## K2TlSbCl6 (R3)
r2SCAN+rVV10 results
volume: 32.4 Å³ per atom

## NiRu5Al6 (Immm, No. 71)
r2SCAN meta-GGA results
volume: 13.0 Å³ per atom

## Ca2Mg12Au7 (P-6)
r2SCAN meta-GGA results
volume: 21.0 Å³ per atom

## LaNi2 (I41/amd, No. 141)
r2SCAN meta-GGA results
volume: 19.0 Å³ per atom
observed: LaNi2 (Fd-3m): volume = 16.80 Å³/atom (diffraction)

## BaPd2GaAl2 (Cmcm)
r2SCAN meta-GGA results
volume: 20.2 Å³ per atom

## NdCuAl3 (I4mm, No. 107)
r2SCAN meta-GGA results
volume: 18.9 Å³ per atom

## K2Cr2GeSe6 (C2/m, No. 12)
r2SCAN+rVV10 results
volume: 24.9 Å³ per atom

## Cs2TlNpBr6 (Pmmn, No. 59)
r2SCAN+U results
volume: 45.3 Å³ per atom

## ScNi3Si2 (P6/mmm, No. 191)
r2SCAN meta-GGA results
volume: 12.9 Å³ per atom

## Sr3AgBi3 (C2/m, No. 12)
r2SCAN+rVV10 results
volume: 33.3 Å³ per atom

## Fr4USe5 (I4)
r2SCAN+rVV10 results
volume: 41.2 Å³ per atom

## LaGaSi (P63/mmc, No. 194)
r2SCAN meta-GGA results
volume: 22.5 Å³ per atom

## C8H7O9Tb (P-1)
r2SCAN+rVV10 results
volume: 9.2 Å³ per atom

## Ca3La2Pt4 (P21/c)
r2SCAN meta-GGA results
volume: 24.6 Å³ per atom

## MnNi2PdN (P4/mmm, No. 123)
r2SCAN meta-GGA results
volume: 11.3 Å³ per atom

## MgPdIr2O6 (Cmmm, No. 65)
r2SCAN meta-GGA results
volume: 11.2 Å³ per atom

## YMg3Pd (P21/m, No. 11)
r2SCAN meta-GGA results
volume: 22.3 Å³ per atom

## CuSc2SbO6 (R3, No. 146)
r2SCAN meta-GGA results
volume: 12.0 Å³ per atom

## Y2CoGa3 (Cm, No. 8)
r2SCAN meta-GGA results
volume: 19.5 Å³ per atom

## Nb3Mn8Fe (P3m1, No. 156)
r2SCAN meta-GGA results
volume: 14.0 Å³ per atom

## Zr2Fe2Ga (P4/mbm, No. 127)
r2SCAN meta-GGA results
volume: 16.9 Å³ per atom

## AuSbO4 (C2/c, No. 15)
r2SCAN meta-GGA results
volume: 16.6 Å³ per atom

## Na3SmTm2Se6 (C2/m)
r2SCAN+rVV10 results
volume: 24.9 Å³ per atom

## La2Pt3Zn4Ga (P-4m2)
r2SCAN meta-GGA results
volume: 19.3 Å³ per atom

## Ac2CrO6 (C2/c, No. 15)
r2SCAN meta-GGA results
volume: 15.5 Å³ per atom

## Ca5InSi2 (I4/mcm, No. 140)
r2SCAN meta-GGA results
volume: 29.0 Å³ per atom

## CsAuPaTe3 (Cmcm, No. 63)
r2SCAN+rVV10 results
volume: 35.5 Å³ per atom

## BaSr3Pd (Pc, No. 7)
r2SCAN+rVV10 results
volume: 47.5 Å³ per atom

## Ti2Mn2RuIrSi2 (P-4m2)
r2SCAN meta-GGA results
volume: 12.7 Å³ per atom

## NaMnMoF6 (P-31c, No. 163)
r2SCAN+U results
volume: 13.8 Å³ per atom

## Ba2Cu2RuO6 (C2/m, No. 12)
r2SCAN meta-GGA results
volume: 14.2 Å³ per atom

## V3O7(OH) (P21/m, No. 11)
r2SCAN+rVV10 results
volume: 10.9 Å³ per atom